Calculated properties

Crystal & Symmetry & Case & measured & Theory & Remark & Result \\
\hline
PbSiGe2 & P-4m2 & neutral F interstitial, 32-atom cell & - & DFT (PBE) & - & N(E) within ~0.4 eV of EF 0.167 states/eV per atom \\
Mg2Sc & P63/mmc & Li substituting for Mg, 1 in 16 & - & DFT (PBEsol) & - & N(E) within ~0.4 eV of EF 1.063 states/eV per atom \\
bcc Na & - & - & shear modulus 2.53 GPa, Young's modulus 6.8 GPa (bcc), C11 7 GPa (bcc, single crystal, 298 K), C12 6.3 GPa, C44 4.2 GPa (300 K) & DFT (r2SCAN) & - & N(E) within ~0.4 eV of EF 0.453 states/eV per atom; GH 2.86 GPa; VRH Young's modulus 7.63 GPa; elastic modulus C11 8.71 GPa; elastic modulus C12 7.15 GPa; elastic modulus C44 6.28 GPa \\
hcp Ru & P63/mmc & neutral Ru interstitial, 36-atom cell & - & DFT (PBE) & - & N(E) within ~0.4 eV of EF 0.816 states/eV per atom \\
tetragonal Mg1 P1 Pd5 & No. 123 & Li_Mg defect, 1 out of 4 & - & DFT (LDA) & - & N(E) within ~0.4 eV of EF 0.383 states/eV per atom \\
trigonal C1 Ta1 V1 & No. 156 & N_C defect, 1 out of 9 & - & DFT (PBE) & - & N(E) within ~0.4 eV of EF 0.487 states/eV per atom \\
Ba2LaCu3O7 & Pmmm & - & - & RPBE & doubtful & N(E) within ~0.4 eV of EF 0.358 states/eV per atom \\
hexagonal Al1 C2 Ge1 Ti4 & No. 187 & In_Ge defect, 1 out of 4 & - & DFT (LDA) & - & N(E) within ~0.4 eV of EF 0.372 states/eV per atom \\